SCAN predicts that ordered W0.8Mo0.2N (P-6m2, No. 187) (+0.5% uniaxial strain along [0001]) has a density of states within about 0.2 eV of the Fermi energy of 0.511 states/eV per atom.
LDA+U predicts that LiCr2InF8 (I422) (-2.4% biaxial strain in the (001) plane) has a net magnetic moment μ of 0.7 μ_B/atom.
PBE+D3(BJ) gives GeSi3C3Sn (P3m1, No. 156) (-1.6% uniaxial strain along [11-20]) a density of states within about 0.2 eV of the Fermi energy of 0.127 states/eV per atom, an energy relative to the unstrained structure of 2.196 meV per atom and a uniaxial stress (+ tensile, − compressive) of -3.016 GPa.
PET-OMAD-S (machine-learned potential) predicts that GeBi2Sb2S7 (P3m1, No. 156) (remark: doubtful: it includes the strain energy of another functional's geometry) has an enthalpy of formation of -0.3 eV per atom.
HSE06 predicts that h-MgO (P63/mmc) has a calculated smallest direct gap of 4.829 eV. Experiment gives MgO (Fm-3m) a band gap of 7.8 eV.
PBEsol predicts that PbCd5S3Se3 (Cm) (remark: doubtful) has an orientationally averaged effective hole mass (harmonic average) of 0.802 m₀.
PBEsol predicts that Ga3In3P4Sb2 (Cm, No. 8) has an average of the 4 shortest interatomic distances from the P site of 2.491 Å.
PET-OMat-S (machine-learned potential) predicts that 4H-SiC (P63mc) (+1.2% biaxial strain in the (0001) plane) has an energy relative to the unstrained structure of 5.272 meV per atom and an average in-plane stress (σxx + σyy)/2 (tensile > 0) of 6.547 GPa.
PBE+D3(BJ) gives Ga2SeS (P63mc) (+2% uniaxial strain along [1-100], other dimensions held) (remark: doubtful) an average ε∞ of 7.167 and a static refractive index n(0) averaged over directions of 2.677. In the lab, unstrained Ga2SeS (alloy, P63/mmc) shows an electronic permittivity of 6.21 (single-oscillator fit of optical refractive index).
PBE gives a free-standing 2D crystal of ordered W0.5Mo0.5S1.5Se0.5 (remark: doubtful) an E_vac − E_VBM of 5.8 eV.
PBE gives CoV4B2Ge (I4/mcm, No. 140) an average volume per atom of 11 A^3/atom.
MACE-MPA-0 (machine-learned potential) predicts that LaGdO3 (P3m1, No. 156) (remark: without LO-TO splitting) has a maximum zone-center phonon frequency (no LO-TO splitting) of 458 cm^-1.
PBE gives Pb2AlPd3I2 (Imm2, No. 44) (remark: doubtful: the k-mesh, or the interpolation on it, may be too coarse) a density of states within about 0.2 eV of the Fermi energy of 0.330 states/eV per atom.
r²SCAN+rVV10 predicts that Sn2InNi (P-6m2, No. 187) (remark: doubtful) has a density of states within about 0.2 eV of the Fermi energy of 0.583 states/eV per atom.
LAK predicts that ordered Hf0.5Zr0.5C (P4/mmm, No. 123) has an average volume per atom of 13 A^3/atom.
PBE predicts that Ca2TiSnO6 (P4/mmm) (on the lattice of Pb2TiSnO6) (remark: without LO-TO splitting) has a maximum zone-center phonon frequency (no LO-TO splitting) of 718 cm^-1.
r2SCAN predicts that β-CdAu (+2.4% biaxial strain in the (001) plane) (remark: without LO-TO splitting) has a maximum zone-center phonon frequency (no LO-TO splitting) of 115 cm^-1.
PBE+D3(BJ) predicts that GaB5N3Sb3 (C2, No. 5) has a calculated smallest direct gap of 0.766 eV.
PW91 predicts that MnFeNi2 (Pmmm) has a density of states within about 0.2 eV of the Fermi energy of 0.774 states/eV per atom, a mean Fermi velocity ⟨vF⟩ of 3.436 10⁵ m/s, a spin polarisation near the Fermi level of -53.42 % and a maximum spin magnetic moment on a single atom of 3.469 μ_B.
PBE gives a sheet of GeSb2Se2Te2 (+3.6% biaxial strain in its plane) (remark: doubtful) an E_vac − E_VBM of 4.5 eV.
RPBE predicts that LaCu4Ni (Cmmm) has a density of states within about 0.2 eV of the Fermi energy of 0.542 states/eV per atom.
PBE0@PBE predicts that alpha-GaAsO4 (P3121) (+3% biaxial strain in the (11-20) plane) has a calculated energy band gap of 5.6 eV.
mBJ gives WOSe (P-6m2, No. 187) (-4.5% uniaxial strain along [0001]) a calculated smallest direct gap of 0.367 eV.
PBE gives Si2CGe (R3m, No. 160) an average volume per atom of 15 A^3/atom.